Simulation summary

DFT-HSE06 gives MgTiCl6 [P-3] a volume of 26.4 Å³ per atom.
SOGGA gives Zn2Co2Ce3 [C2/m] a volume of 18.7 Å³ per atom.
r²SCAN+rVV10 predicts that CO2-III [Cmce] has a hole mass (harmonic mean over directions) of 2.568 m_e.
DFT-HSE06 gives Al4PdNi7 [Pm] a calculated band gap of 0.00 eV.
r²SCAN+D3(BJ) gives LuOBiS2 [P4/nmm] a mean electron mass of 0.17 electron masses.
DFT-HSE06 predicts that Sc2NbMo3 [R-3m] has a lowest optical phonon at the zone centre (negative if imaginary) of 138.3 cm⁻¹.
DFT-r2SCAN gives Al4Co4TaTi3 [Pmm2] a calculated band gap of 0.00 eV.
DFT-r2SCAN predicts that Cd3HgS3Se [P4/mmm] (remark: doubtful: two programs disagree under PBEsol) has an extinction coefficient at 589 nm of 0.285.
DFT-r2SCAN predicts that AuAgIr4Y6 [I4/mmm] (on the lattice of Y6Cu4AgAu) has a bulk modulus of 99 GPa.
GW (G0W0 from r²SCAN) predicts that C18H10O2 [P21/c] has a calculated band gap of 4.51 eV.
SCAN predicts that SiGe3 [P3m1] (+1.5% biaxial strain in the (0001) plane) (remark: doubtful: the gap is so narrow that the bands may be crossed or inverted) has a calculated band gap of 0.09 eV.
r²SCAN+SOC gives Fe2NbMn3 [P4/mmm] a density of states within about 0.2 eV of the Fermi level of 1.070 states/eV per atom, a largest spin moment on one atom of 3.475 μB and a largest orbital moment on one atom, in size of 0.042 μB.
DFT-HSE06 gives Pt2Fe [I41/amd] (spins alternating (110) planes) a calculated band gap of 0.00 eV.
PET-MAD-S 1.6 (machine-learned potential) predicts that NaSrSb [P63/mmc] (+1% uniaxial strain along [1-100], other dimensions held) has an energy relative to the unstrained cell of 0.444 meV/atom and a uniaxial stress, positive in tension of 0.421 GPa.
MACE-MPA-0 (machine-learned potential) predicts that Cu2ZrSi [P63/mmc] (remark: without LO-TO splitting) has a top optical phonon of 307 cm⁻¹.
LDA (VWN) gives BiInS2 [R-3m] (+2.4% biaxial strain in the (0001) plane) a density of states within about 0.2 eV of the Fermi level of 0.157 states/eV per atom and a mean Fermi velocity of 10.29 10⁵ m/s.
DFT-HSE06 gives Ba2Pt2Pd2Sb3 [I-4m2] a calculated band gap of 0.00 eV.
vdW-DF-cx gives trinickel tetraselenide (Ni3Se4) [R-3m] a density of states within about 0.2 eV of the Fermi level of 0.436 states/eV per atom.
DFT-PBEsol gives TiAgCa4N2 [Amm2] a volume of 20.8 Å³ per atom.
DFT-r2SCAN predicts that MgZn2InGaO6 [Pm] (+0.5% biaxial strain in the (001) plane) has a mean electron mass of 0.24 electron masses.
In the lab, unstrained CuGaTe2 (I-42d) shows a band gap of 1.2 eV. optB88-vdW predicts that chalcopyrite copper gallium telluride (+3% uniaxial strain along [100], other dimensions held) has a calculated band gap of 0.21 eV.
rSCAN gives Ti3Nb2ZrGe2Si [Amm2] an energy of formation of -0.75 eV per atom.
PET-OMat-S (machine-learned potential) predicts that Zn2Hg4PbCdTe8 [Cm] (remark: without LO-TO splitting) has a top optical phonon of 169 cm⁻¹.
DFT-PBEsol gives TlNa2SbO4 [I-42m] a volume of 16.7 Å³ per atom.